First-principles data

| Formula | Symmetry | System | expt. | Functional | Remark | Result |
|---|---|---|---|---|---|---|
| orthorhombic Ag2SiSeTe2 | Cmc21 | - | - | HSE06 | - | cell parameter a 13.21 angstrom; lattice parameter b 7.550 angstrom; c 6.874 angstrom; volumetric mass density 5.599 g cm⁻³; mean distance to the closest neighbouring atom 2.513 angstrom; average distance from Se to its 4 nearest neighbors 2.560 angstrom |
| orthorhombic Ga2In2P3As | Amm2 | neutral O at an interstitial site (O_i), 32 atoms/cell | - | optB86b-vdW | - | theoretical widest band gap in the vicinity of the Fermi level 0.625 eV; theoretical energy gap between occupied and unoccupied states 0.625 eV |
| corundum-type dititanium trioxide | - | - | - | PBEsol | - | density of electronic states g(E) within roughly 0.4 eV on either side of the Fermi level 0.582 states/eV per atom |
| hexagonal MoTe2 (molybdenum(IV) telluride) | P-6m2 | atomically thin sheet, layer number N = 1 | MoTe2 (P63/mmc): electron affinity = 4.14 eV (film, 5.6 nm, UPS valence edge combined with the Tauc gap) | LDA | - | E_vac − E_CBM 4.11 eV |
| La3Ni8Au | Cm | neutral La vacancy (next to 4 La and 12 Ni), 36-atom cell | - | HSE06 | - | density of electronic states g(E) within roughly 0.4 eV on either side of the Fermi level 0.472 states/eV per atom |
| trigonal AlGeO3 (11-20) surface | P-31m | thickness t = 9.7 Å | - | HSE06 | - | theoretical Eg (direct) 4.014 eV |
| tetragonal Au3Pt12V | P4/mmm | neutral Pt vacancy (Vac_Pt) (site 1 of 5), 32 atoms/cell | - | r2SCAN | - | density of electronic states g(E) within roughly 0.4 eV on either side of the Fermi level 0.980 states/eV per atom |
| SrCaZn2Cl8 | I-4 | - | - | MS0 | - | mean atomic volume 24.7 Å3/atom |
| rhombohedral Ag8LaTe6 | R-3 | - | - | r2SCAN | without LO-TO splitting | highest optical phonon frequency at Γ 154 cm⁻¹ |
| orthorhombic EuH2 (europium dihydride) | Pnma | (010) face, thickness t = 7.3 Å | - | mBEEF | - | E_vac − E_CBM 1.59 eV |
| monoclinic TaHf3S2Se6 | P2/m | neutral Se-on-S antisite defect (Se_S), 36 atoms/cell | - | HLE17 | - | density of electronic states g(E) within roughly 0.4 eV on either side of the Fermi level 0.341 states/eV per atom |
| orthorhombic Ir2Mo | Cmcm | - | - | r2SCAN+rVV10+SOC | - | density of electronic states g(E) within roughly 0.2 eV on either side of the Fermi level 0.635 states/eV per atom |
| cubic AlCoIrHf (110) surface | F-43m | thickness t = 6.5 Å | - | PBEsol | - | surface energy γ 2.17 J m⁻² |
| rhombohedral SrGeF6 (strontium hexafluorogermanate) | R-3m | - | - | optB88-vdW | doubtful | harmonic average of the effective mass of holes over crystal directions 2.886 m_0 |
| B1 plutonium antimonide (001) surface | - | thickness t = 9.2 Å | - | WC | doubtful: it includes the strain energy of another functional's geometry | surface energy γ 0.74 J m⁻² |
| cubic Zn7Ru9Sb8 | Fm-3m | substitutional Mg impurity at the Zn site (Mg_Zn) (8-fold site), substituted fraction x = 1/7 | - | optB88-vdW | - | density of electronic states g(E) within roughly 0.4 eV on either side of the Fermi level 0.735 states/eV per atom |